DFT results

compound & space group & system & theory & result & lab value \\
\hline
MgZrIrTl & F4̄3m & - & evGW0@r2SCAN & calculated smallest direct gap 1.126 eV & - \\
GaBrI₂ & Cm & - & rVV10 & calculated smallest direct gap 1.463 eV & - \\
BiSbV₂O₈ & P2 & +4.5% biaxial strain in the (100) plane, other dimensions held & LDA & calculated smallest direct gap 2.523 eV & - \\
In₂Al₂GaSb₄As & Imm2 & - & B3LYP & calculated smallest direct gap 0.947 eV & - \\
AlSb & P4₂/mnm & - & HISS & calculated smallest direct gap 1.778 eV & AlSb (cubic): smallest direct gap 2.3 eV (4.2 K, at the Γ point) \\
CdBr₃ & C2 & - & DD-PBE0 & calculated smallest direct gap 4.612 eV & - \\
Cu₂HgSiS₄ & I4̄2m & - & TASK & calculated smallest direct gap 1.048 eV & - \\
SnO₂ & Pnma & - & optPBE-vdW & calculated smallest direct gap 1.244 eV & SnO2 (tetragonal, P42/mnm): band gap 3.6 eV \\
HfPtSi & F4̄3m & at 5 GPa & r²SCAN & calculated smallest direct gap 2.525 eV & - \\
Na₄ZnSb₂ & R3̄m & - & DD-RSH-CAM & calculated smallest direct gap 1.642 eV & - \\
BaCu₂SiSe₂Te₂ & C2 & - & GGA-PBEsol & calculated smallest direct gap 1.100 eV & - \\
TlNaTeBr₄Cl₂ & C2 & - & HLE16 & calculated smallest direct gap 2.829 eV & - \\
ScZn2SbO6 & R3 & +3.6% uniaxial strain along [0001], other dimensions held & HSE & calculated smallest direct gap 4.241 eV & - \\
Mg₂V₂O₇ & C2/m & -1% biaxial strain in the (100) plane & revM11 & calculated smallest direct gap 9.920 eV & - \\
Li₂GeO₃ & Cmc2₁ & on the lattice of Li2SiO3 & HSE & calculated smallest direct gap 5.865 eV & unstrained Li2GeO3 (Cmc21): optical gap 6.0 eV \\
In₂Te₅ & I4/m & -3% biaxial strain in the (001) plane & HSE & calculated smallest direct gap 1.530 eV; energy relative to the unstrained cell 6.671 meV/atom; mean in-plane stress, positive in tension -1.134 GPa & - \\
In₄AlSb₅ & R3m & - & HSE & calculated smallest direct gap 0.570 eV; hole mass (harmonic mean over directions) 0.081 m_e & - \\
H₃OI & R3m & on the lattice of H3OBr & DD-RSH-CAM & calculated smallest direct gap 6.623 eV & - \\
SnSi₃O₈ & Cmmm & - & r²SCAN & calculated smallest direct gap 4.310 eV & - \\
Si2C3 & C2/m & - & GW (G0W0@r2SCAN) & calculated smallest direct gap 2.320 eV & - \\
CdZn3O4 & R3m & - & HSEsol & calculated smallest direct gap 1.538 eV & CdZn3O4 (alloy, P63mc): band gap 2.46 eV (film, near-band-edge luminescence) \\
TiSi3C4 & Amm2 & +1.5% uniaxial strain along [010] & DD-r2SCANH & calculated smallest direct gap 2.494 eV & - \\
LiAlS2 & P3m1 & - & HSE12 & calculated smallest direct gap 4.691 eV & - \\
CdZn₅S₄Te₂ & Cm & - & HSE & calculated smallest direct gap 1.795 eV & - \\